Q: What does DFT (r2SCAN) give for orthorhombic BaIn$_2$O$_4$ in No. 62?
A: The ∂E$_g$/∂p is 41.3 meV/GPa, the computed V(dE_g/dV) is -5.74 eV, the computed logarithmic volume derivative of the minimum direct bandgap is -6.16 eV and the bulk modulus −V(∂P/∂V) is 139 GPa.

Q: What does r2SCAN+rVV10 give for orthorhombic RbFe$_2$Te$_3$ in No. 63?
A: The ∂E$_g$/∂p is -73.5 meV/GPa, the computed V(dE_g/dV) is 1.43 eV, the computed logarithmic volume derivative of the minimum direct bandgap is 1.22 eV, the d ln μ/d ln V of the magnetic moment μ is 0.22 and the bulk modulus −V(∂P/∂V) is 19.4 GPa.

Task: estimate the r2SCAN+rVV10 result for C8H10CdClN5O2S2 in P21.
Answer: ∂E$_g$/∂p -41.6 meV/GPa, computed V(dE_g/dV) 0.82 eV, computed logarithmic volume derivative of the minimum direct bandgap 0.82 eV and bulk modulus −V(∂P/∂V) 19.7 GPa

Q: What does DFT (r2SCAN) give for monoclinic calcium stannate (CaSnO$_3$) in No. 15?
A: The ∂E$_g$/∂p is 65.5 meV/GPa, the computed V(dE_g/dV) is -10.9 eV, the computed logarithmic volume derivative of the minimum direct bandgap is -9.73 eV and the bulk modulus −V(∂P/∂V) is 166 GPa.
Measurements on CaSnO3 (Pnma) find a bulk modulus of 163 GPa (high-pressure diffraction).

Task: estimate the DFT (r2SCAN) result for monoclinic BaLa$_2$RuO$_7$ in No. 14.
Answer: ∂E$_g$/∂p -0.2 meV/GPa, computed V(dE_g/dV) 0.02 eV, computed logarithmic volume derivative of the minimum direct bandgap 0.14 eV, d ln μ/d ln V of the magnetic moment μ 0.13 and bulk modulus −V(∂P/∂V) 97.3 GPa

Task: estimate the DFT (r2SCAN) result for PtGeTe in P213.
Answer: ∂E$_g$/∂p 14.9 meV/GPa, computed V(dE_g/dV) -1.80 eV, computed logarithmic volume derivative of the minimum direct bandgap -1.80 eV and bulk modulus −V(∂P/∂V) 121 GPa

Task: estimate the r2SCAN+U result for tetragonal Ba$_2$LaFe$_3$O$_8$ in No. 123.
Answer: ∂E$_g$/∂p -42.1 meV/GPa, computed V(dE_g/dV) 5.75 eV, computed logarithmic volume derivative of the minimum direct bandgap 4.85 eV, d ln μ/d ln V of the magnetic moment μ 0.13 and bulk modulus −V(∂P/∂V) 137 GPa

Task: estimate the DFT (r2SCAN) result for Ba3YRhO6 in R-3c.
Answer: ∂E$_g$/∂p 15.4 meV/GPa, computed V(dE_g/dV) -1.68 eV, computed logarithmic volume derivative of the minimum direct bandgap -1.88 eV and bulk modulus −V(∂P/∂V) 109 GPa

Q: What does r2SCAN+rVV10 give for monoclinic AuRuF$_6$ in No. 12?
A: The ∂E$_g$/∂p is -52.0 meV/GPa, the computed V(dE_g/dV) is 1.52 eV, the computed logarithmic volume derivative of the minimum direct bandgap is 1.44 eV, the d ln μ/d ln V of the magnetic moment μ is 0.13 and the bulk modulus −V(∂P/∂V) is 29.2 GPa.

Task: estimate the DFT (r2SCAN) result for monoclinic Sr$_2$CaAl$_2$P$_4$ in No. 12.
Answer: ∂E$_g$/∂p -52.8 meV/GPa, computed V(dE_g/dV) 2.73 eV, computed logarithmic volume derivative of the minimum direct bandgap 2.60 eV and bulk modulus −V(∂P/∂V) 51.8 GPa

Q: What does DFT (r2SCAN) give for orthorhombic Cu$_2$HgSiSe$_4$ in No. 31?
A: The ∂E$_g$/∂p is 46.3 meV/GPa, the computed V(dE_g/dV) is -3.03 eV, the computed logarithmic volume derivative of the minimum direct bandgap is -3.03 eV and the bulk modulus −V(∂P/∂V) is 65.4 GPa.

Q: What does r2SCAN+U give for PbFe2(AsO4)2(OH)2 in C2/m?
A: The ∂E$_g$/∂p is -5.0 meV/GPa, the computed V(dE_g/dV) is 0.47 eV, the computed logarithmic volume derivative of the minimum direct bandgap is 0.29 eV, the d ln μ/d ln V of the magnetic moment μ is 0.06 and the bulk modulus −V(∂P/∂V) is 94.3 GPa.